Calculated properties

* ordered InSe0.5S0.5 (space group P1): vdW-DF3-opt2 calculated band gap 1.05 eV
* CF3Sc3 (space group R-3): HSE06+D3(BJ) (remark: doubtful: it includes the strain energy of another functional's geometry) formation energy -2.63 eV/atom
* Br2Cs2I4Ta (space group C2/m), Rb_Cs center, 1 out of 8: DFT (PBEsol) substitution energy 0.25 eV
* Al3GaMg2S4Se4 (space group P1): hybrid DFT (HSE06) energy of mixing from MgGa2S2Se2 and MgAl2S2Se2 in the P1 structure 0.694 meV/atom
* TlNiGaF6 (space group P312), (11-20) surface, 7.8 Å film: DFT (PBEsol) magnetic moment 0.22 μB/atom
* Al3In3P5Sb (space group Pm), Mg_In center (next to 3 P and 1 Sb), 1 out of 6: hybrid DFT (HSE06) (remark: doubtful) calculated widest gap near the Fermi level 0.533 eV
* ScZn2BiO6 (space group R3), neutral Sc-on-Zn antisite (site 1 of 2), 40-atom cell, from the pure elements: hybrid DFT (HSE06) (remark: doubtful: it includes the strain energy of another functional's geometry) formation energy -5.46 eV
* rhombohedral AlLaO3 (space group R-3c), H_O center, 1 out of 24: DFT (PBEsol) lattice constant a 5.341 Å, lattice constant c 13.07 Å, mean distance from the doped site to its 2 nearest neighbours 1.958 Å, change in volume per atom -0.340 %
* Co7Ge3Si3Zr4 (space group R3m), neutral Va_Zr center (13-fold site), supercell of 34 atoms: DFT (r2SCAN) (remark: doubtful: the average over energy may be far from the value at the Fermi level itself, and can even change the other way) density of states within about 0.4 eV of the Fermi level 0.471 states/eV per atom
* AgCa2 (10-10) surface (space group P-62m), 14.1 Å thick: r2SCAN+SOC (remark: doubtful: it includes the strain energy of another functional's geometry) surface energy 0.57 J/m2
* As8Te3 (space group C2/m): rev-vdW-DF2 (remark: doubtful: the average over energy may be far from the value at the Fermi level itself, and can even change the other way) density of states within about 0.4 eV of the Fermi level 0.208 states/eV per atom
* Ag2Au5 (001) surface (space group C2/c), 7.5 Å thick: DFT (PBEsol) surface energy 1.23 J/m2
* HfSi8TiZr2 (space group Amm2): DFT (r2SCAN) density of states within about 0.4 eV of the Fermi level 0.253 states/eV per atom
* Al2BaGe2La (11-20) surface (space group P-3m1), 8.6 Å thick: DFT (r2SCAN) calculated band gap 0.00 eV
* D03 Ta3W (110) surface, 4.6 Å thick: HSE12 work function 4.67 eV
* HfS3 (space group P21/m), Bi substituting for S (site 3 of 3), 1 in 24: TM (remark: doubtful: it includes the strain energy of another functional's geometry) substitution energy 4.22 eV
* HfCoGe (space group P-62c): vdW-DF3-opt2 density of states within about 0.4 eV of the Fermi level 0.445 states/eV per atom
* hexagonal WSi2 (space group P6222): DFT (PBEsol) elastic constant C44 145.2 GPa, Poisson's ratio (Hill average) 0.226, longitudinal speed of sound in a polycrystal 6.688 km/s, transverse speed of sound in a polycrystal 3.979 km/s, elastic Debye temperature 552.7 K [experiment: WSi2 (I4/mmm): Poisson's ratio = 0.15 (single crystal, ultrasonic pulse echo at room temperature), Debye temperature = 715 K]
* AlTa5W4 (110) surface (space group P4/mmm), 6.9 Å thick: DFT (r2SCAN) mean distance to the nearest neighbour 2.730 Å, distance between the film's outermost nuclei 5.228 Å, shortest distance between two atoms 2.686 Å
* S2Ta, Br_S center in a sheet, 1 out of 24: r2SCAN+SOC (remark: doubtful: it includes the strain energy of another functional's geometry) substitution energy -0.32 eV
* IrO2 (space group P42/mnm), Y substituting for Ir, 1 in 8: DFT (r2SCAN) density of states within about 0.4 eV of the Fermi level 0.512 states/eV per atom
* PtInF6 (space group P-1), neutral F vacancy (site 2 of 3), 32-atom cell, from the pure elements: DFT (PBEsol) formation energy 2.48 eV
* V (001) surface (space group Pm-3n), 6.5 Å thick: DFT (r2SCAN) mean distance to the nearest neighbour 2.400 Å, distance between the film's outermost nuclei 4.902 Å, shortest distance between two atoms 2.219 Å
* CuIn3 (space group P21/m), (010) surface, 3.9 Å film: DFT (PBEsol) work function 4.13 eV